Computed values

PET-MAD-S 1.6+D3(BJ) (machine-learned potential) gives CO2 (P4_2/mnm, #136) (pressure: 6 GPa) (remark: without LO-TO splitting) a highest optical phonon frequency at Γ of 2317 cm⁻¹. Experiment gives CO2 (alpha-CO2 (cubic), Pa-3) a highest zone-centre phonon of 2344 cm⁻¹ (film, 65 K, infrared transmission spectroscopy).
r2SCAN gives AlInN2 (Pmc2_1, #26) ((010) biaxial strain, ε = -2.4%) an E(ε) − E(0) of 15.47 meV atom⁻¹ and a mean biaxial stress (tension positive) of -7.979 GPa.
HSE06 gives Zn3AgLa2 (P-6m2, #187) a ΔEf of -0.34 eV/atom.
rev-vdW-DF2 gives ScAsS2 (P1, #1) a volume per atom of 23.5 Å3/atom.
MS-B86bl predicts that Al2Au2Y (I4/mmm, #139) has a ΔEf of -0.84 eV/atom.
B1WC predicts that AgC2N3 (Pnma) (-3% uniaxial strain along [001]) has a calculated minimum direct energy gap of 5.099 eV.
BEEF-vdW predicts that SnGeSe4 (C2/m, #12) has a compression modulus of 20 GPa.
MACE-MPA-0 (machine-learned potential) gives Ga3La2Sr (P4/mmm, #123) a frequency of the lowest Γ-point optical mode (negative values denote imaginary frequencies) of 54.94 cm⁻¹.
r2SCAN0 predicts that wurtzite MgTe (P63mc) (remark: doubtful: it includes the strain energy of another functional's geometry) has a relative energy vs. the sphalerite-type polymorph of -1.46 meV atom⁻¹.
HSE06 gives PtBa2I (P2_1/m, #11) a volume per atom of 37.4 Å3/atom.
r2SCAN gives In3Ga2As4Sb (R3m) a frequency of the lowest Γ-point optical mode (negative values denote imaginary frequencies) of 29.65 cm⁻¹, an average lattice thermal conductivity at 300 K of 8.917 W/(m·K), a 300 K lattice thermal conductivity (LTC) transverse to the c axis of 10.39 W/(m·K) and a direction-averaged lattice contribution to the thermal conductivity at 300 K with every element isotopically pure of 8.965 W/(m·K).
PET-OMat-S (machine-learned potential) gives Fe4Al3Si (P4/mmm) a compression modulus of 179 GPa.